crystal & symmetry & system & experimental value & theory & remark & average volume per atom [Å³/atom] \\
\hline
Ga$_{3}$AlN$_{4}$ & Cm & - & - & GFN1-xTB (tight binding) & - & 14.1 \\
AuPO$_{4}$ & C2/c & - & - & rVV10 & doubtful: it relaxed to a cell whose proportions differ from the given one's by over 8% & 14.1 \\
Ga3AlPBi3 & Amm2 & - & - & LDA & - & 27.7 \\
CaMgAuAl & Cmc2$_{1}$ & - & - & r2SCAN & - & 21.8 \\
SrNiGa$_{3}$ & I4mm & - & - & SCAN & - & 19.0 \\
Ti$_{2}$AgCuAl$_{2}$ & P$\bar{6}$m2 & - & - & TM & - & 15.4 \\
Mg$_{2}$Hg$_{4}$Se$_{3}$S$_{3}$ & P1 & - & - & r2SCAN & - & 26.5 \\
Zn$_{7}$Se$_{3}$Te$_{4}$ & R3m & - & - & PBEsol & - & 25.5 \\
SnGe & F-43m & - & - & GFN1-xTB (tight binding) & - & 28.3 \\
Ni$_{3}$Si & P6$_{3}$/mmc & - & - & r2SCAN+SOC & - & 10.4 \\
Rb$_{2}$NaCaF$_{6}$ & Fm$\bar{3}$m & P = 6 GPa & - & SCAN+rVV10 & - & 15.1 \\
Cd$_{3}$Zn$_{2}$Se$_{3}$STe & Cm & - & - & r2SCAN & - & 26.6 \\
KBiO$_{2}$ & C2/c & ε$_{biax}$ = +3% in the (010) plane & unstrained KBiO2 (C2/c): volume = 18.92 Å³/atom (diffraction) & PET-MAD-S 1.6+D3(BJ) (machine-learned potential) & - & 19.2 \\
InSbO$_{4}$ & F$\bar{4}$3m & - & - & rSCAN & - & 29.3 \\
TaRuSb & F$\bar{4}$3m & - & - & LDA & - & 18.7 \\
Cu$_{5}$Si & P$\bar{6}$2m & -3% [11$\bar{2}$0] uniaxial strain & - & HSE06 & - & 11.9 \\
TaNb$_{2}$S$_{2}$Se$_{4}$ & P3m1 & - & - & LDA & - & 19.6 \\
WO2 & Fm-3m & -0.5% biaxial strain in the (001) plane & unstrained WO2 (P21/c): volume = 11.09 Å³/atom (diffraction) & MS-B86bl & - & 10.0 \\
Ta$_{2}$Ni$_{2}$Ga & Cmmm & - & - & r2SCAN & - & 14.1 \\
Cd$_{2}$Hg$_{3}$Te$_{5}$ & R3m & - & - & r2SCAN+SOC & - & 35.2 \\
PdNiF$_{6}$ & R$\bar{3}$ & - & - & MACE-MPA-0 (machine-learned potential) & - & 12.8 \\
LiCuInAlTe4 & I-4 & - & - & r2SCAN & - & 30.0 \\
NiTa$_{2}$O$_{6}$ & P4$_{2}$/mnm & - & volume = 11.33 Å³/atom (diffraction) & HSE06 & - & 11.3 \\
K$_{3}$HCl$_{2}$ & P$\bar{3}$m1 & - & - & PET-OMat-S (machine-learned potential) & - & 29.7 \\
Cs$_{2}$I$_{5}$Cl & R$\bar{3}$m & - & - & LDA & - & 40.7 \\
MgTaIrZn & F$\bar{4}$3m & - & - & PET-OMAD-S (machine-learned potential) & - & 15.4 \\
SnS$_{2}$ & R$\bar{3}$m & ε$_{biax}$ = -0.8% in the (0001) plane & - & rVV10 & - & 23.4 \\
PbAl$_{4}$Sb$_{4}$S & R3m & - & - & HSE06 & - & 30.5 \\
Ga$_{6}$Sb$_{3}$Se$_{2}$S & C2/m & - & - & PET-OMAD-S (machine-learned potential) & - & 21.2 \\
Ga2TeSe & P-6m2 & -2.4% uniaxial strain along [11-20] & - & HSE06+D3 & - & 27.5 \\
CuMoO4-III & P-1 & -3% biaxial strain in the (010) plane & unstrained CuMoO4 (P-1): volume = 11.13 Å³/atom (diffraction) & r2SCAN & not the ground state & 10.8 \\
Ba2As & Fm-3m & - & Ba2As (I4/mmm): volume = 38.07 Å³/atom (diffraction) & LDA & - & 37.3 \\